[r²SCAN] Ag3CuS2 (R-3m): mean atomic volume = 24.2 Å3/atom; vs expt.: Ag3CuS2 (I41/amd): volume 18.41 Å³/atom (diffraction)
[PBE0] bismuth oxyselenide (I4/mmm, No. 139), +4.5% shear strain between [001] and [110]: calculated Eg (direct) = 2.859 eV, E_strained − E_unstrained = 1.539 meV per atom, tangential stress = 0.672 GPa
[r²SCAN] MgAg2SnTe4 (I-42m): a-axis lattice constant = 6.431 angstrom, unit-cell edge length c = 13.02 angstrom, ρ = 5.359 g/cm3, mean nearest-neighbor separation = 2.789 angstrom
[PET-OMat-S (machine-learned potential)] Sr9PN5 (Cm): mean atomic volume = 24.0 Å3/atom
[optB86b-vdW] V2GaC (R-3m, No. 166): E_form = -0.51 eV atom⁻¹
[r²SCAN] LiKSSe4 (I-4, No. 82) (remark: without LO-TO splitting): highest phonon wavenumber at q = 0 (without LO–TO splitting) = 416 cm^-1
[revTPSS] Cu4SiGeSe6 (Cm) (remark: doubtful: it includes the strain energy of another functional's geometry): E_form = -0.17 eV atom⁻¹
[r²SCAN] MgY3C (Pm-3m, No. 221), +1% uniaxial strain along [110] (remark: without LO-TO splitting): highest phonon wavenumber at q = 0 (without LO–TO splitting) = 275 cm^-1
[HSE06] CaYCuSi (F-43m, No. 216): lowest optical phonon frequency at Γ (imaginary shown as negative) = 97.59 cm^-1
[optPBE-vdW] LuSc2Sn3O6 (C2/m): density of electronic states g(E) within roughly 0.4 eV on either side of the Fermi level = 0.126 states/eV per atom, mixing enthalpy with respect to R-3m ScSnO2 and R-3m LuSnO2 = 3.524 meV per atom
[r²SCAN] Ti2Ag (I4/mmm, No. 139): ab-plane ρ × λ = 17.88 10⁻¹⁶ Ω m², c-axis resistivity–mean free path product = 10.67 10⁻¹⁶ Ω m²
[GGA-PBEsol] SiRu2O6 (P-31m, No. 162): density of electronic states g(E) within roughly 0.2 eV on either side of the Fermi level = 0.718 states/eV per atom, spin polarisation of the electronic states near the Fermi level = 12.49 %, maximum local spin moment = 0.250 μB